Calculated properties

crystal & symmetry & case & method & remark & average volume per atom [Å^3/atom] & experiment \\
\hline
CsCl-type LiPd & Pm-3m & +3% biaxial strain in the (111) plane & TPSS & - & 13.5 & unstrained LiPd (Pm-3m): volume = 13.19 Å³/atom (diffraction) \\
Al$_{3}$Cu$_{3}$NbTa & P4mm & - & DFT (r2SCAN) & - & 14.6 & - \\
AlMn$_{2}$LaMg & I$\bar{4}$m2 & - & HSEsol & doubtful: it relaxed to a cell whose proportions differ from the given one's by over 8% & 23.3 & - \\
Ru2CO & I41/amd & - & DFT-PBEsol & - & 10.5 & - \\
scheelite-type WBaO$_{4}$ & I4$_{1}$/a & - & WC & - & 16.6 & - \\
SnPb4SeTe4 & C2/m & -1% uniaxial strain along [001] & DFT-PBEsol & - & 31.8 & - \\
Pd$_{5}$Ru & P$\bar{6}$2m & - & DFT (r2SCAN) & - & 14.7 & - \\
SrAu5 & F-43m & - & PET-MAD-S 1.6 (machine-learned potential) & - & 20.7 & SrAu5 (P6/mmm): volume = 21.10 Å³/atom (diffraction) \\